In3Ga3SeS2Te3 in P1 | r²SCAN+D3(BJ) | average bond length from S to its 3 closest atoms: 2.496 angstrom
CaPt3B in P4mm | PET-OMAD-S (machine-learned potential) | c44: 22.83 GPa | ν_VRH: 0.393 | vL (polycrystal): 4.019 km s⁻¹ | transverse elastic wave velocity in the polycrystal: 1.689 km s⁻¹ | Debye temperature (elastic): 228.4 K
ZrTiNb2N2 in Pm, on the lattice of ZrTiMo2N2 | HISS | DOS near EF (about ±0.2 eV): 0.218 states/eV per atom
M'-GdTaO4, +1% biaxial strain in the (001) plane | PET-OMat-S (machine-learned potential) | wavenumber of the lowest-lying optical phonon at the Brillouin zone centre (negative if imaginary): 91.19 cm^-1
AcAg2BSe3S in P1 | DFT-PBEsol | ΔEf: -0.8 eV/atom
MgCdZnSe3 in Cm | PET-OMAD-S (machine-learned potential) | mean atomic volume: 25 Å^3/atom
YInSSe in R3m | MACE-MPA-0 (machine-learned potential) | ΔEf: -1.4 eV/atom
Ca2HgZnSe4 in R3m | DFT-r2SCAN | computed direct gap Eg,dir: 1.001 eV
TiSe2 in R-3m | PBEsol+DMFT | computed bandgap: 0.0 eV; vs measured: TiSe2 (1T, normal state (1x1x1), P-3m1): band gap = 0.08 eV (300 K, ARPES)
PbClI in P3m1, on the lattice of CaClI | r²SCANh | computed bandgap: 3.5 eV
Cd4SnS5 in I4/mmm, at 1 GPa | DFT-r2SCAN | mean atomic volume: 21 Å^3/atom
In4S3 in R-3m | DFT (LDA) (remark: doubtful) | DOS near EF (about ±0.2 eV): 0.398 states/eV per atom
NbNi5 in F-43m, at 6 GPa | DFT-r2SCAN | wavenumber of the lowest-lying optical phonon at the Brillouin zone centre (negative if imaginary): 105.6 cm^-1
Na2ThAs2 in P-3m1 | r²SCAN+SOC | conduction-band effective mass: 0.64 m_0
Ag3TiF7 in Cm | DFT (LDA) | ΔEf: -2.4 eV/atom
ordered Mg0.75Hg0.25O in P3m1 | vdW-DF3-opt1 | computed direct gap Eg,dir: 0.269 eV
LT-TiPtGe, -1% uniaxial strain along [111] | rMS-RPBEl | E_strain: 1.106 meV atom⁻¹ | tension-positive uniaxial stress: -1.971 GPa
Sr2MgLi in P4mm | r²SCAN+SOC | mean atomic volume: 37 Å^3/atom
NiAs-type MgTe | DFT-r2SCAN | cell parameter a: 4.208 angstrom | lattice constant c: 6.865 angstrom | density: 4.792 g/cm3 | nearest-neighbor distance averaged over all atoms: 2.975 angstrom | min. Mg–1NN distance: 2.975 angstrom | d_max from Mg to its first coordination shell: 2.975 angstrom; vs measured: MgTe (wurtzite, P63mc): density = 3.85 g/cm³
Sc2IrPd in Cmmm | DFT-HSE06 | computed bandgap: 0.0 eV
hexagonal MnCoGe in P63/mmc, +1.5% uniaxial strain along [11-20] | DFT-r2SCAN | lattice constant c: 5.311 angstrom | density: 8.067 g/cm3 | nearest-neighbor distance averaged over all atoms: 2.448 angstrom | min. Co–1NN distance: 2.344 angstrom | d_max from Co to its first coordination shell: 2.718 angstrom | average lateral strain: -0.443 %; vs measured: unstrained MnCoGe (P63/mmc): a = 4.067, c = 5.284 Å (neutron diffraction)
ZrRhPtAu in Pmmm | DFT-r2SCAN | density: 14.86 g/cm3 | nearest-neighbor distance averaged over all atoms: 2.794 angstrom | cell parameter a: 3.845 angstrom | unit-cell parameter b: 4.056 angstrom | lattice constant c: 4.200 angstrom | average of the 12 shortest interatomic distances from the Zr site: 2.854 angstrom
Zr3Pt2LiZn3 in P-62m | DFT-r2SCAN | ΔEf: -0.7 eV/atom
ScGaAl2N4 in P2/m | PET-OMAD-S (machine-learned potential) | ΔEf: -1.2 eV/atom